{"formula": "La6AsP3Se2", "sg": "C2", "case": "+1.6% biaxial strain parallel to (100)", "xc": "r²SCAN", "average volume per atom [Å^3/atom]": 28.9}
{"formula": "CaO2", "sg": "C2/c", "xc": "PET-MAD-S 1.6 (machine-learned potential)", "average volume per atom [Å^3/atom]": 12.3}
{"formula": "TeSe3", "sg": "R-3c", "xc": "AM05+SOC", "average volume per atom [Å^3/atom]": 23.7}
{"formula": "Rh2Ge", "sg": "P-62m", "xc": "GGA-PBEsol", "average volume per atom [Å^3/atom]": 14.1, "lab value": "Rh2Ge (Pnma): volume 13.73 Å³/atom (diffraction)"}
{"formula": "ordered GaP0.2Sb0.8", "sg": "R3m", "xc": "GGA-PBEsol", "lowest zone-centre optic mode frequency (negative when imaginary) [cm⁻¹]": 33.87}
{"formula": "Be2Cd3Se2Te3", "sg": "R3m", "xc": "GGA-PBEsol", "formation enthalpy [eV per atom]": -0.35}
{"formula": "Ga2Zr", "sg": "Cmcm", "xc": "DFT-LDA", "remark": "doubtful: it includes the strain energy of another functional's geometry", "formation enthalpy [eV per atom]": -0.49}
{"formula": "BaSrTiNbO6", "sg": "F-43m", "xc": "r²SCAN", "computed bandgap [eV]": 0.00}
{"formula": "Cu3Pd", "sg": "I4/mmm", "xc": "r²SCAN", "computed bandgap [eV]": 0.00, "lab value": "Cu3Pd (Fm-3m): band gap 0 eV (a metal, no gap)"}
{"formula": "InAl4P3Bi2", "sg": "R3m", "xc": "PET-OMAD-S (machine-learned potential)", "C44 [GPa]": 16.99, "Poisson's ratio (Hill)": 0.338, "longitudinal acoustic velocity (polycrystalline average) [km s⁻¹]": 4.244, "isotropic aggregate V_S [km s⁻¹]": 2.100, "θ_D^el [K]": 238.4}
{"formula": "VMnAl2", "sg": "F-43m", "case": "-3% uniaxial strain along [110]", "xc": "GGA-PBEsol", "ΔE vs. the undeformed cell [meV per atom]": 6.154, "σ (uniaxial, tension positive) [GPa]": -5.062}
{"formula": "CoReB2", "sg": "Amm2", "xc": "r²SCAN", "average volume per atom [Å^3/atom]": 8.9}
{"formula": "SnGeSe3", "sg": "P21/c", "xc": "GW (G₀W₀@r²SCAN)", "computed bandgap [eV]": 1.74}
{"formula": "ordered Ta1.5Nb1.5Ir", "sg": "Pmm2", "xc": "SevenNet-0 (machine-learned potential)", "average volume per atom [Å^3/atom]": 17.4}
{"formula": "ZrVCN", "sg": "P4/nmm", "xc": "GGA-PBEsol", "formation enthalpy [eV per atom]": -1.12}
{"formula": "Al3Sr2Ge", "sg": "Pmm2", "xc": "HSE", "average volume per atom [Å^3/atom]": 26.9}